First-principles data

BEEF-vdW run on tetragonal Au2 In1 Zr3 (space group P4/mmm, #123) finished: volume = 21 Å³ per atom
HSE12s run on hexagonal Ge1 Si1 Y1 (space group P6/mmm, #191), 4 + 4 superlattice finished: volume = 20 Å³ per atom
SevenNet-0 (machine-learned potential) run on Ti2Fe2Ni2GaAl (space group P-4m2) finished: volume = 13 Å³ per atom
HSE06+D3(BJ) run on TaNbS4 (space group P-3m1), 1 + 1 superlattice finished: volume = 18 Å³ per atom
DFT-HSE06 run on HfZrN2O (space group I4mm) finished: volume = 17 Å³ per atom
DFT-PBEsol run on orthorhombic Ni2 Rh4 Ta1 W1 (space group Amm2, #38), 1 + 1 superlattice finished: volume = 13 Å³ per atom
SevenNet-l3i5 (machine-learned potential) run on hexagonal Sn1 V1 (space group P6/mmm, #191) finished: volume = 20 Å³ per atom
PET-OMAD-S (machine-learned potential) run on orthorhombic Ir2 Sn1 Zr1 (space group Cmcm, #63) finished: volume = 18 Å³ per atom
Stillinger-Weber (force field) run on rhombohedral ordered Hg0.5Cd0.5S0.5Te0.25Se0.25 (space group R3m, #160), 1 + 1 superlattice finished: volume = 28 Å³ per atom
SevenNet-l3i5 (machine-learned potential) run on AuCO3 (space group R-3c) finished: volume = 13 Å³ per atom
PET-OMat-S (machine-learned potential) run on CoNiSi2 (space group Pmn21), 2 + 2 superlattice finished: volume = 12 Å³ per atom
DFT-r2SCAN run on GeScBiS2Te2 (space group Pmm2), 2 + 2 superlattice finished: volume = 29 Å³ per atom
DFT-PBEsol run on Hf4ZrTiN2 (space group Cmmm), 2 + 2 superlattice finished: volume = 17 Å³ per atom
MACE-MPA-0 (machine-learned potential) run on trigonal Al3 Cu1 Sc1 Ti1 (space group P3m1, #156), 1 + 1 superlattice finished: volume = 16 Å³ per atom
MACE-MPA-0 (machine-learned potential) run on tetragonal Ag2 As1 Ba1 Sb1 (space group I4mm, #107), 1 + 1 superlattice finished: volume = 26 Å³ per atom
SevenNet-l3i5 (machine-learned potential) run on TaPt2 (space group Cmcm) (remark: doubtful) finished: volume = 17 Å³ per atom [experimental value: volume 15.90 Å³/atom (diffraction)]
PET-OMat-S (machine-learned potential) run on tetragonal Cr1 Fe1 Pt6 (space group P4/mmm, #123), 1 + 1 superlattice finished: volume = 15 Å³ per atom
DFT-PBEsol run on TiNb (space group P-3m1), 4 + 4 superlattice finished: volume = 17 Å³ per atom
DFT-PBEsol run on tetragonal Cu1 Pd1 Sn1 (space group I4/mmm, #139) finished: volume = 16 Å³ per atom
DFT-PBEsol run on orthorhombic C1 Ga1 Zr3 (space group Cmcm, #63) finished: volume = 17 Å³ per atom
TPSS run on MgTaPtAu (space group P4mm), 1 + 1 superlattice finished: volume = 17 Å³ per atom
DFT-HSE06 run on Al2S2Te (space group I41md) (remark: doubtful: two programs disagree under PBEsol) finished: volume = 26 Å³ per atom
DFT-r2SCAN run on trigonal Al1 Au1 Cu1 Sc4 Zn1 (space group P3m1, #156), 3 + 3 superlattice finished: volume = 19 Å³ per atom
rev-vdW-DF2 run on orthorhombic silver tetrafluoroaurate (space group Pmmm, #47), 1 + 1 superlattice finished: volume = 15 Å³ per atom [experimental value: AgAuF4 (I4/mcm): volume 15.12 Å³/atom (diffraction)]
DFT (LDA) run on 4H-germanium carbide finished: volume = 12 Å³ per atom
DFT-HSE06 run on Ba4Mg3Cd (space group Im-3m) finished: volume = 41 Å³ per atom
DFT-r2SCAN run on tetragonal Co1 Ni1 Pt4 (space group P4/mmm, #123), 1 + 1 superlattice finished: volume = 14 Å³ per atom
MACE-MPA-0 (machine-learned potential) run on La2AlFeO6 (space group Fm-3m), 1 + 1 superlattice finished: volume = 12 Å³ per atom
HISS run on anti-NiAs-type niobium(III) nitride finished: volume = 10 Å³ per atom [experimental value: volume 10.55 Å³/atom (diffraction)]
PET-OMat-S (machine-learned potential) run on monoclinic Cd2 Cs2 La1 S6 Sc1 (space group C2/m, #12), 1 + 1 superlattice finished: volume = 30 Å³ per atom
PET-MAD-S 1.6 (machine-learned potential) run on CaSn2S3 (space group P-3m1) finished: volume = 24 Å³ per atom
MACE-MPA-0 (machine-learned potential) run on tetragonal ordered Mo0.5W0.5V4 (space group P4/m, #83), 1 + 1 superlattice finished: volume = 14 Å³ per atom